DFT results

KNaS2O5 [P21/m] by r²SCAN => mean atomic volume 18 Å3/atom
ordered Cs0.75Rb0.25Au [Pm-3m, no. 221] by HSE => mean atomic volume 51 Å3/atom
Br6InPbSc [P312, no. 149] by HSE => mean atomic volume 38 Å3/atom
Al3As3B5P5 [P3m1, no. 156] by GAM => mean atomic volume 15 Å3/atom
Sb2Se2Te [R3m, no. 160], -1.2% uniaxial strain along [1-100] by LDA => mean atomic volume 27 Å3/atom; vs experiment: unstrained Sb2Se2Te (R3m): volume = 28.79 Å³/atom (diffraction)
Ag2SbTe [P-6m2, no. 187] by WC => mean atomic volume 24 Å3/atom
NiIn2 [Fm-3m] by vdW-DF3-opt1 => mean atomic volume 19 Å3/atom
Nb3P4V [P3m1, no. 156] by PET-OMat-S (machine-learned potential) (remark: doubtful: it relaxed to a cell whose proportions differ from the given one's by over 8%) => mean atomic volume 16 Å3/atom
LiTaTe2 [P63/mmc, no. 194] by PET-OMat-S (machine-learned potential) => mean atomic volume 23 Å3/atom
Bi2CaSrZn [Cmc21, no. 36] by BEEF-vdW => mean atomic volume 33 Å3/atom
Ta3Ga [P4/mmm] by r²SCAN => mean atomic volume 17 Å3/atom
GaNiTa [F-43m, no. 216], -2% biaxial strain in the (001) plane by MS-PBEl => mean atomic volume 15 Å3/atom